DFT results

PbRu2SnO6 (space group P4/mmm)
functional: DFT-PBEsol
E$_f$: -0.94 eV atom⁻¹

ZrTi$_5$N$_4$O$_6$ (space group Cm)
functional: MACE-MPA-0+D3(BJ) (machine-learned potential)
E$_f$: -2.51 eV atom⁻¹

HFeO$_2$ (space group Pmn2$_1$)
functional: WC
average DOS within approximately ±0.2 eV of the Fermi level: 0.461 states/eV per atom
spin polarization ratio near the Fermi energy: -99.50 %
maximum site-projected spin moment: 0.934 μB
observed: HFeO2 (Pnma): ordered moment = 4.45 μB (powder, for Fe, neutron diffraction)

InGa$_5$As$_6$ (space group Cm)
functional: DFT-PBE
mass density: 5.081 g/cc
average nearest-neighbor distance ⟨d$_{NN}$⟩: 2.508 Å
unit-cell edge length a: 7.148 Å
b-axis length: 12.38 Å
lattice parameter c: 7.149 Å
conventional unit cell angle β: 109.5 degrees